PBEsol gives Sr₈LaY₇Te₄S₁₂ in R3m a density of 4.86 g/cm³, an energy above competing phases of 89 meV/atom and a states at Fermi level of 0.41 per eV per atom.

r2SCAN gives YTaPt₂Sn₂ in I4̄2d a density of 11.37 g/cm³, an energy above competing phases of -63 meV/atom and a cohesive energy of 5.92 eV/atom.

r2SCAN gives Ru₃Ge₄As₃ in Im3̄m a formation energy of -0.23 eV per atom.

r2SCAN predicts that HfAu₂ in P6₂22 has a magnetic moment of 0.00 μB per atom.

Boltzmann equation in r2SCAN gives BeSiPON₃ in P2₁/m (temperature: 300, grain: 20) a mean lattice thermal conductivity at 300 K by the Boltzmann equation in r2SCAN of 125.82 W/(m K), a lattice thermal conductivity in its worst direction at 300 K by the Boltzmann equation in r2SCAN of 70.07 W/(m K), a ratio of the best direction's lattice thermal conductivity to the worst's at 300 K by the Boltzmann equation in r2SCAN of 3.16, a mean width of the phonons, as a share of their frequency, at 300 K by the Boltzmann equation in r2SCAN of 0.25 %, a share of the lattice thermal conductivity that is tunnelling between modes at 300 K by the Boltzmann equation in r2SCAN of 0.17 % and a mean lattice thermal conductivity in r2SCAN at 300 K in grains of 20 nm of 22.1 W/(m K).

Boltzmann equation in PET-MAD, on a structure that the potential relaxed and DFT didn't gives Ag₂ZnGeSe₄ in I4̄ (temperature: 300) a share of the lattice thermal conductivity that is tunnelling between modes at 300 K by the Boltzmann equation in a learned potential of 22.12 %, a share of the heat-carrying phonons' scattering that is by four-phonon collisions at 300 K by the Boltzmann equation in a learned potential of 30.2 %, a free path beyond which half of the heat is carried at 300 K by the Boltzmann equation in a learned potential of 5.8 nm, a lattice thermal conductivity along a at 300 K by the Boltzmann equation in a learned potential of 0.63 W/(m K), a lattice thermal conductivity along b at 300 K by the Boltzmann equation in a learned potential of 0.63 W/(m K) and a lattice thermal conductivity along c at 300 K by the Boltzmann equation in a learned potential of 0.52 W/(m K).

r2SCAN gives YB₂C₂ in P4/mbm a width of the clear window above the lowest plasmon of 0.00 eV, a width of the hyperbolic range of photon energy of 0.13 eV, a chroma C* of 18, a lightness L* of 57, a redness a* of 16 and a yellowness b* of 8.

r2SCAN gives the (211) surface of Ta3Zn3N in Fd-3m a surface energy of 2.26 J/m².

r2SCAN predicts that LuB₃C in P4/mbm has a bulk modulus of 211 GPa.

r2SCAN predicts that NaHf4Al4C7 in P-3m1 has a volume of 12.4 Å³ per atom.

r2SCAN with independent particles and HSE06's gap, at long wavelengths predicts that aragonite-type BaCO₃ (gap: HSE06, wavelength: 589, thickness: 500) has a long-wave refractive index by independent particles of 1.64 and a long-wave birefringence by independent particles of 0.138. Measurements on it find a refractive index of 1.62 (aragonite type, average over the principal directions) and a size of the birefringence of 0.148 (witherite, at 589 nm, gamma minus alpha).

r2SCAN predicts that Sr4Re6O19 in P-3m1 (remark: the magnetic order is undecided) has a magnetic moment of 0.31 μB per atom.

r2SCAN gives AlSi₃C₃N in P3m1 (spin polarization neglected) a formation energy of -0.61 eV per atom.

vdW-DF-cx predicts that SbOF in P2₁/c has a volume of 16.3 Å³ per atom. In the lab, SbOF (Pnma) shows a volume of 16.62 Å³/atom (diffraction).

PBEsol predicts that a Rh₄Pd₆CdSi₅(001) slab in Pm has a surface energy of 1.59 J/m².

r2SCAN predicts that Y₂O₂S in P6₃/mmc has a bulk modulus of 127 GPa.